Calculated properties

compound; symmetry; system; experiment; theory; remark; result
C14H8Se2; #14; +1% biaxial strain in the (100) plane; -; evGW@r2SCAN; -; theoretical direct band gap 4.640 eV
ordered Rb2Zn0.5Cd0.5Ge0.5Sn0.5; #8; Cm order with 67% unlike pairs; -; B1WC; doubtful: it includes the strain energy of another functional's geometry; total energy minus that of the Cm configuration in which 100% of pairs are unlike 0.922 meV atom⁻¹
C1 Mn2; #140; -; -; DFT (LDA); doubtful: it includes the strain energy of another functional's geometry; heat of formation 0.22 eV atom⁻¹
MgGaF5; C2/c; -; -; RPA@r2SCAN; -; heat of formation -3.18 eV atom⁻¹
Cr4Al3; I4/mmm; -1.6% biaxial strain in the (001) plane; -; TASK; doubtful; theoretical E_gap 0.00 eV
Cl2 Cr1 F4 La1; #139; +2% biaxial strain in the (001) plane; -; DFT (PBEsol); -; "maximum atom-resolved spin moment 2.792 μB; MAE per atom (> 0 for easy axis) 0.005 meV atom⁻¹; magnetocrystalline anisotropy energy density (positive for an easy axis) 0.036 MJ/m³; local orbital moment on the most magnetic species -0.046 μB; strain energy Es 9.428 meV atom⁻¹; average of the two in-plane principal stresses (tension taken as positive) 3.517 GPa"
Bi1 Ca1 In2; #123; -; -; sX-LDA; -; theoretical E_gap 0.00 eV
Ca3 Hf1 O9 Sc2; #164; -; -; rMS-RPBEl; doubtful: it includes the strain energy of another functional's geometry; heat of formation -2.72 eV atom⁻¹
Ga2 Mg1 Ti1; #123; -; -; hybrid DFT (HSE06); -; theoretical E_gap 0.00 eV
layered hexagonal MgMoN2; -; -1.5% biaxial strain in the (0001) plane; unstrained MgMoN2 (P63/mmc): volume = 9.68 Å³/atom (298 K, diffraction); DFT (PBEsol); -; mean atomic volume 9.3 Å³ per atom
Mg2 O3 Te2 Zn3; #1; -; -; DD-r2SCANH; -; theoretical E_gap 1.91 eV
ordered Hf0.75Zr0.25S2; #166; +2.4% uniaxial strain along [1-100]; -; rev-vdW-DF2; -; mean atomic volume 23.0 Å³ per atom
Ca4 S1 Sb2; #139; -; -; DFT (r2SCAN); -; heat of formation -1.49 eV atom⁻¹
TiBiO3; Pm-3m; -; -; SCAN; -; density of states N(E) averaged over approximately EF ± 0.2 eV 0.468 states/eV per atom
arsenic; #221; -; As (R-3m): volume = 21.30 Å³/atom (4 K, diffraction); HSE06+D3(BJ); -; mean atomic volume 18.5 Å³ per atom
C6N4; P21/c; -0.8% biaxial strain in the (010) plane; -; r2SCAN+D3(BJ); -; mean atomic volume 14.7 Å³ per atom